{"formula": "TiSnTe₆", "sg": "Pm, #6", "xc": "rVV10", "volume [Å³ per atom]": 31}
{"formula": "Sm₂Rh₆BC", "sg": "Fm3̄m, #225", "xc": "LDA+U", "volume [Å³ per atom]": 14}
{"formula": "Y₂LuAlO", "sg": "P4/mmm, #123", "case": "at p = 15 GPa", "xc": "DFT-r2SCAN", "volume [Å³ per atom]": 18}
{"formula": "Si₄GeSn₃", "sg": "P2, #3", "xc": "DFT-HSE06", "volume [Å³ per atom]": 25}
{"formula": "HfZn₂Ge", "sg": "P4/mmm, #123", "xc": "DFT-PBEsol", "volume [Å³ per atom]": 16}
{"formula": "TiAsTe", "sg": "C2/m, #12", "xc": "DFT-r2SCAN", "volume [Å³ per atom]": 20, "experiment": "TiAsTe (Immm): volume 20.00 Å³/atom (153 K, diffraction)"}
{"formula": "Li₂Ga", "sg": "Cmcm, #63", "xc": "DFT-HSE06", "volume [Å³ per atom]": 15, "experiment": "volume 15.83 Å³/atom (diffraction)"}
{"formula": "In7As2Sb5", "sg": "R3m", "xc": "MACE-MPA-0+D3(BJ) (machine-learned potential)", "volume [Å³ per atom]": 33}
{"formula": "Fe₃Ni₄Ge", "sg": "P4/mmm, #123", "case": "at p = 8 GPa", "xc": "SevenNet-l3i5 (machine-learned potential)", "volume [Å³ per atom]": 11}
{"formula": "BaSrAg₂S₂Se", "sg": "Cm, #8", "case": "at p = 1 GPa", "xc": "DFT-r2SCAN", "volume [Å³ per atom]": 26}
{"formula": "cubic inverse perovskite Ca₃GeO", "case": "at p = 8 GPa", "xc": "DFT-PBEsol", "volume [Å³ per atom]": 18, "experiment": "Ca3GeO (Pm-3m) at ambient pressure: volume 21.14 Å³/atom (diffraction)"}
{"formula": "LuPd₂Ga₂", "sg": "I4/mmm, #139", "xc": "DFT-r2SCAN", "volume [Å³ per atom]": 18}
{"formula": "AgInSnSe₄", "sg": "I4̄, #82", "xc": "r2SCAN+SOC", "volume [Å³ per atom]": 29}
{"formula": "RaTe3", "sg": "P-421m", "xc": "PET-MAD-S 1.6 (machine-learned potential)", "remark": "doubtful: it relaxed to a cell whose proportions differ from the given one's by over 8%", "volume [Å³ per atom]": 39}
{"formula": "MgCd₂Te₃", "sg": "Cc, #9", "xc": "HISS+SOC", "volume [Å³ per atom]": 34}
{"formula": "Sr₂OI₂", "sg": "Ibam, #72", "xc": "SCAN+rVV10", "volume [Å³ per atom]": 31, "experiment": "volume 31.09 Å³/atom (173 K, diffraction)"}
{"formula": "AgMgInS₃", "sg": "Cm, #8", "xc": "PET-OMat-S (machine-learned potential)", "volume [Å³ per atom]": 25}
{"formula": "Ba₂Zn₂BiSbF₂", "sg": "P4mm, #99", "xc": "DFT (LDA)", "volume [Å³ per atom]": 23}
{"formula": "ZB GaAs", "xc": "optPBE-vdW", "volume [Å³ per atom]": 24, "experiment": "volume 22.59 Å³/atom (diffraction)"}
{"formula": "BaGe₂I₆", "sg": "R3̄m, #166", "xc": "rVV10", "volume [Å³ per atom]": 41}
{"formula": "BaYTe₂", "sg": "P4/mmm, #123", "xc": "LAK", "volume [Å³ per atom]": 38}
{"formula": "Pb2Si", "sg": "P3m1", "xc": "DFT-PBEsol", "volume [Å³ per atom]": 33}
{"formula": "SrP4", "sg": "P21/c", "xc": "r2SCAN+D4", "volume [Å³ per atom]": 25}
{"formula": "Co₂Zn₂Ge", "sg": "P3̄m1, #164", "case": "-0.8% [112̄0] uniaxial strain", "xc": "DFT-PBEsol", "volume [Å³ per atom]": 13}